{"compound": "Ba2Au2Sn", "space_group": "Immm", "system": "+1.5% biaxial strain in the (100) plane", "method": "r2SCAN", "remark": "without LO-TO splitting", "highest-frequency Γ mode without LO–TO splitting [1/cm]": 99}
{"compound": "Ba2AgP", "space_group": "R-3m", "method": "B1WC", "calculated lowest direct bandgap [eV]": 1.480}
{"compound": "half-Heusler CdLiSb", "method": "r²SCAN+D3(BJ)", "volume [A^3/atom]": 24}
{"compound": "NaH2N", "space_group": "Pmmn", "method": "r²SCAN+D4", "volume [A^3/atom]": 9, "experiment": "NaH2N (Fddd): volume = 11.79 Å³/atom (diffraction)"}
{"compound": "NbLaBa2O6", "space_group": "R-3", "system": "-0.8% isotropic strain within the (0001) plane", "method": "r2SCAN", "remark": "without LO-TO splitting", "highest-frequency Γ mode without LO–TO splitting [1/cm]": 775}
{"compound": "InCsBr3", "space_group": "Imm2", "system": "ε_biax = -4.5% in the (001) plane, all other strains zero", "method": "HSE06", "calculated band-gap energy [eV]": 3.5}
{"compound": "Zr2Ni2Sn", "space_group": "Cmmm", "system": "+1.5% biaxial strain in the (010) plane", "method": "HISS", "calculated band-gap energy [eV]": 0.0}
{"compound": "Pb5SrTe6", "space_group": "C2/m", "method": "optPBE-vdW", "volume [A^3/atom]": 36}
{"compound": "IrSr2Ge", "space_group": "Amm2", "method": "PBEsol", "lowest ω_opt(Γ) (< 0 if imaginary) [1/cm]": 61.13, "electron-phonon coupling constant λ": 0.326, "300 K electron mean free path [nm]": 6.150}
{"compound": "Zr2ZnN", "space_group": "Cmcm", "method": "HSE06", "lowest ω_opt(Γ) (< 0 if imaginary) [1/cm]": 105.0}
{"compound": "Na2CaSnSTe3", "space_group": "Cm", "system": "+3% biaxial strain in the (100) plane", "method": "B3LYP", "calculated lowest direct bandgap [eV]": 2.130}
{"compound": "ZnCd3O4", "space_group": "Pmmm", "method": "PBEsol", "enthalpy of formation [eV per atom]": -1.1}
{"compound": "Y2LaNC2", "space_group": "P-3m1", "system": "-1% isotropic strain within the (0001) plane", "method": "LDA", "volume [A^3/atom]": 16}
{"compound": "GeSi7", "space_group": "P-4m2", "system": "ε_[001] = -1.5%, uniaxial", "method": "PET-OMAD-S (machine-learned potential)", "strain energy per atom [meV/atom]": 1.298, "σ_uniaxial (tensile > 0) [GPa]": -1.340}
{"compound": "TiScMg", "space_group": "P3m1", "method": "PET-MAD-S 1.6 (machine-learned potential)", "B_0 [GPa]": 54}
{"compound": "Sc3AlO", "space_group": "Pm-3m", "method": "r²SCAN+rVV10", "enthalpy of formation [eV per atom]": -1.6}
{"compound": "PbInScCl6", "space_group": "P312", "method": "r²SCANh", "volume [A^3/atom]": 32}
{"compound": "As4O2Se3S", "space_group": "P1", "method": "rMGGAC", "conduction-band effective mass [m0]": 0.25}
{"compound": "Bi2S3", "space_group": "R-3c", "system": "+1.6% uniaxial strain along [0001], other dimensions held", "method": "HSE06", "calculated band-gap energy [eV]": 1.7, "experiment": "unstrained Bi2S3 (orthorhombic, Pnma): band gap = 1.3 eV"}
{"compound": "PdPtLu2", "space_group": "Fm-3m", "method": "PET-OMAD-S (machine-learned potential)", "longitudinal sound velocity v_l (polycrystalline) [km/s]": 3.473, "speed of sound (shear waves, polycrystal) [km/s]": 1.648, "elastic Debye temperature θ_D [K]": 205.4}
{"compound": "Al3Ga3P4As2", "space_group": "Pmm2", "method": "TASK", "directionally averaged hole effective mass (harmonic mean) [m0]": 0.325}
{"compound": "Ba3SSe2", "space_group": "C2/c", "method": "PET-OMAD-S (machine-learned potential)", "remark": "without LO-TO splitting", "highest-frequency Γ mode without LO–TO splitting [1/cm]": 177}
{"compound": "HfHgCl6", "space_group": "R-3", "method": "r²SCAN0", "calculated lowest direct bandgap [eV]": 4.462}
{"compound": "Sc2YLi3S3Te3", "space_group": "P31m", "system": "-1.6% isotropic strain within the (10-10) plane", "method": "HSE06", "calculated lowest direct bandgap [eV]": 2.400, "strain energy per atom [meV/atom]": 3.444, "half-trace of the in-plane stress tensor (compression negative) [GPa]": -1.416}